DFT results

RbCsAg3AuSb2 (Cm) by GGA-PBEsol (remark: without LO-TO splitting) -> highest phonon wavenumber at q = 0 (without LO–TO splitting) 248 cm^-1
BiAg2Ni3 (P-6m2) by HSE (remark: without LO-TO splitting) -> highest phonon wavenumber at q = 0 (without LO–TO splitting) 235 cm^-1
CaSnN2 (I-42d) by PET-OMAD-S (machine-learned potential) (remark: without LO-TO splitting) -> highest phonon wavenumber at q = 0 (without LO–TO splitting) 642 cm^-1
MnLaSbO6 (P312), ε_biax = -1% in the (10-10) plane by GGA-PBEsol (remark: without LO-TO splitting) -> highest phonon wavenumber at q = 0 (without LO–TO splitting) 677 cm^-1
Ti3Sn2S5Se5 (P3m1), at 6 GPa by rVV10 (remark: without LO-TO splitting) -> highest phonon wavenumber at q = 0 (without LO–TO splitting) 351 cm^-1
ordered Ba0.25Ca0.75Se (Cmmm) by r²SCAN (remark: without LO-TO splitting) -> highest phonon wavenumber at q = 0 (without LO–TO splitting) 228 cm^-1
1T-tantalum(IV) selenide (P-3m1), -1.6% [11-20] uniaxial strain by BEEF-vdW (remark: without LO-TO splitting) -> highest phonon wavenumber at q = 0 (without LO–TO splitting) 260 cm^-1
AuAgSc (I4mm) by GGA-PBEsol (remark: without LO-TO splitting) -> highest phonon wavenumber at q = 0 (without LO–TO splitting) 224 cm^-1
Ca2Ta2O7 (calcium pyrotantalate) (Cmcm), under 20 GPa by GGA-PBEsol (remark: without LO-TO splitting) -> highest phonon wavenumber at q = 0 (without LO–TO splitting) 1020 cm^-1
TiNbGe4 (F222) by HSE (remark: without LO-TO splitting) -> highest phonon wavenumber at q = 0 (without LO–TO splitting) 291 cm^-1
AuCuPdTi (I-4m2) by r²SCAN (remark: without LO-TO splitting) -> highest phonon wavenumber at q = 0 (without LO–TO splitting) 229 cm^-1
MgAu2SiSe4 (I-42m) by PET-OMAD-S (machine-learned potential) (remark: without LO-TO splitting) -> highest phonon wavenumber at q = 0 (without LO–TO splitting) 380 cm^-1
HgTe (mercury(II) telluride) (F-43m), (001) biaxial strain, ε∥ = +2.4%, ε⊥ = 0 by GGA-PBEsol (remark: without LO-TO splitting) -> highest phonon wavenumber at q = 0 (without LO–TO splitting) 98 cm^-1 [lab value: HgTe (zinc blende, F-43m): highest zone-centre phonon = 116 cm⁻¹ (film, 1.5 K, resonant Raman scattering)]
Ga2NSb (Pmc2_1), under 8 GPa by GGA-PBEsol (remark: without LO-TO splitting) -> highest phonon wavenumber at q = 0 (without LO–TO splitting) 612 cm^-1
PtTe2 (P-3m1), -0.5% uniaxial strain along [11-20] by GGA-PBEsol (remark: without LO-TO splitting) -> highest phonon wavenumber at q = 0 (without LO–TO splitting) 171 cm^-1
SnPbSe2 (P4/mmm), ε_biax = +0.8% in the (001) plane by PET-OMAD-S (machine-learned potential) (remark: without LO-TO splitting) -> highest phonon wavenumber at q = 0 (without LO–TO splitting) 93 cm^-1